crystal, symmetry, case, method, average volume per atom [Å^3/atom], experimental value
PdAuCuIn, P-1, -, SG4, 16, -
AuGa2, Ibam, -, MACE-MPA-0 (machine-learned potential), 19, AuGa2 (Fm-3m): volume = 18.57 Å³/atom (diffraction)
NiPt, Pm-3m, -, DFT-PBEsol, 13, -
Si2Se2SO, C2, -, AM05, 23, -
LiCu2Rh3S6, R-3, -, DFT-HSE06, 15, -
Ba2ZnWO6, Fm-3m, biaxially strained by +3.6% in the (110) plane, DFT-r2SCAN, 14, unstrained Ba2ZnWO6 (Fm-3m): volume = 13.37 Å³/atom (diffraction)
SrMgSe2, R3m, -, DFT-r2SCAN, 25, -
TaRh2Ga, I4/mmm, -, DFT-PBEsol, 14, -
ordered TaSi0.5Ge0.5, P2/m, -, r²SCAN+SOC, 16, -
La3SnO, Pm-3m, -, DFT-r2SCAN, 26, -
Ga2Te3, I41md, -1.5% biaxial strain in the (001) plane, optPBE-vdW, 36, -
H-LaBO3, P21/m, -, DFT-PBEsol, 13, volume = 12.86 Å³/atom (diffraction)